Calculated properties

Task: estimate the r²SCAN result for the Ti-Ni-Au compound TiNi₂Au (Pmmn, No. 59).
Answer: plasma frequency ωp 3.73 eV, rms band velocity at the Fermi level 3.61 ×10⁵ m/s, ρλ 13.5 ×10⁻¹⁶ Ω m², lowest free-carrier plasma energy 3.04 eV, highest plasma frequency ωp in any direction 4.09 eV and ρ0λ along the best axis 10.6 ×10⁻¹⁶ Ω m²

Q: What does r2SCAN+rVV10 shifted to the HSE06 gap give for RhSbBr6 (C2)?
A: The principal index of refraction at λ = 589 nm with vibration direction 46° from c is 2.65, the refractive index for 589 nm light polarised parallel to the b-axis is 2.76 and the refractive index for 589 nm light polarised at an angle of 26° to the a-axis is 2.80.

Task: estimate the HSE result for BaSr₂Y₂Cu₂PtO₁₀ (Cm, No. 8).
Answer: calculated VBM–CBM gap 3.5 eV

Task: estimate the HSE result for iron aluminum silicide (Fe₃Al₂Si₃) (P1̄, No. 2).
Answer: calculated VBM–CBM gap 1.0 eV
When it is measured, the band gap is 0.18 eV (polycrystal, Arrhenius plot of resistivity).